PBE+D3(BJ) run on TaAsCl in P-6m2, no. 187, P-6m2 order with 0% unlike pairs finished: crystallographic density Dx = 8.691 g/cc, mean distance to the closest neighbouring atom = 2.577 Å, lattice parameter a = 3.233 Å, unit-cell parameter c = 24.59 Å
PBEsol run on SrCaHf2O6 in Imm2, no. 44 (remark: doubtful: it includes the strain energy of another functional's geometry) finished: formation energy = -3.4 eV/atom
PBE+D3(BJ) run on ZrPCl in P3m1, no. 156, -0.8% biaxial strain in the (0001) plane finished: lowest optical-branch frequency at the BZ center (negative for an imaginary mode) = 134.0 1/cm, ⟨ε∞⟩ = 10.15, isotropically averaged refractive index n(λ → ∞) = 3.186
PET-OMat-S (machine-learned potential) run on Al6N3AsP2 in P31m, no. 157 finished: formation energy = -0.6 eV/atom
LAK run on PbSnTe2 in Pmma, no. 51 finished: theoretical band gap = 0.0 eV
PBE run on AuInSeTe in P3m1, at 2 GPa finished: ΔV/V0 = -4.568 %
PBE run on CaCdZnSb2 in P3m1, -2% biaxial strain in the (0001) plane finished: atomic volume = 27 A^3/atom
PET-OMAD-S (machine-learned potential) run on HfTi3Si3Ge in Pm, no. 6 (remark: without LO-TO splitting) finished: ω_max(Γ) = 438 1/cm
PBEsol run on B1 YSb finished: electronic density of states near the Fermi level (within about 0.2 eV) = 0.149 states/eV per atom, m.p. = 2189 K, mean magnitude of the group velocity on the Fermi surface = 7.427 10⁵ m/s; vs measured: melting point = 2580 K (NaCl type)
rev-vdW-DF2 run on SnNbMoSe6 in P3m1, no. 156, on the lattice of SnVMoSe6 finished: electronic density of states near the Fermi level (within about 0.2 eV) = 0.417 states/eV per atom
HSE06 run on Sr2TiSnO6 in Pmm2 finished: theoretical minimum vertical band gap = 4.391 eV
PBE run on Al2PN in P-4m2 finished: lowest optical-branch frequency at the BZ center (negative for an imaginary mode) = 211.3 1/cm
r²SCAN run on Mg3SnSe2Te2 in Pmmm, no. 47, +0.75% uniaxial strain along [001] finished: atomic volume = 25 A^3/atom
PBE run on LaScNb2O8 in C2, no. 5 finished: atomic volume = 13 A^3/atom
r²SCAN run on Mn6PtNiN2 in P4/mmm, no. 123 finished: atomic volume = 10 A^3/atom
PBE run on CsRbSnCl6 in F-43m, no. 216 finished: atomic volume = 33 A^3/atom
revPBE run on 2H-SiC finished: lowest optical-branch frequency at the BZ center (negative for an imaginary mode) = 256.6 1/cm, ⟨ε∞⟩ = 7.099, isotropically averaged refractive index n(λ → ∞) = 2.664, birefringence Δn (ne − no) = 0.070; vs measured: electronic permittivity = 6.51 (in the basal plane, long-wavelength limit of Cauchy fit to measured indices), refractive index = 2.6686 (2H, at 500 nm); SiC (hexagonal (synthetic moissanite), P63mc): size of the birefringence = 0.043 (single crystal, at 589 nm)
LDA run on AlB3N4 in C2/m finished: theoretical minimum vertical band gap = 2.292 eV
PW91 run on Ba3ZrTi2O9 in Pmm2, no. 25, at 2.5 GPa finished: theoretical minimum vertical band gap = 2.531 eV
PBEsol run on CdZnSe2 in P3m1, at 4 GPa finished: atomic volume = 24 A^3/atom
PBE run on SnGe in P63mc, -1.2% biaxial strain in the (11-20) plane finished: strain energy = 2.741 meV atom⁻¹, average in-plane stress (tensile positive) = -1.256 GPa
PBEsol run on TaN in P-62m, no. 189, -3% biaxial strain in the (0001) plane finished: strain along the (0001) plane normal = 1.729 %
MACE-MPA-0 (machine-learned potential) run on CdZnTe2 in R3m, no. 160 (remark: without LO-TO splitting) finished: ω_max(Γ) = 158 1/cm
AM05 run on Ga5P4As in R3m finished: formation energy = -0.4 eV/atom
SevenNet-l3i5 (machine-learned potential) run on Mg2SiO4 in P-3m1, started as P-3m1 finished: atomic volume = 11 A^3/atom; vs measured: Mg2SiO4 (Pnma): volume = 10.37 Å³/atom (295 K, diffraction)
PBE run on AlGa in P4/mmm, no. 123, at 8 GPa finished: lattice parameter a = 2.877 Å, unit-cell parameter c = 3.841 Å, crystallographic density Dx = 5.050 g/cc, mean distance to the closest neighbouring atom = 2.798 Å, shortest Ga–neighbor distance in the first coordination shell = 2.798 Å, longest Ga–neighbour distance in the first coordination sphere = 2.877 Å
HSE06@PBE run on W3MoTe8 in P-6m2, +1.5% biaxial strain in the (0001) plane finished: theoretical band gap = 1.1 eV
PBEsol run on MnNiP in P-62m, no. 189, +2.4% biaxial strain in the (10-10) plane, other dimensions held finished: mean distance to the closest neighbouring atom = 2.252 Å, shortest Ni–neighbor distance in the first coordination shell = 2.195 Å, longest Ni–neighbour distance in the first coordination sphere = 2.319 Å
PBEsol run on CuGaOSe in R3m, no. 160, at 3 GPa finished: ΔV/V0 = -3.098 %
PBE+U run on Mg2V3FeO8 in C2/m finished: net magnetization = 0.2 μB per atom
MACE-MPA-0 (machine-learned potential) run on InGaNSb in Pmm2 (remark: doubtful: it relaxed to a cell whose proportions differ from the given one's by over 8%) finished: K0 = 57 GPa
HSE06@PBE run on Cd2HgZnS4 in P3m1, no. 156, -3% uniaxial strain along [11-20] finished: theoretical band gap = 1.5 eV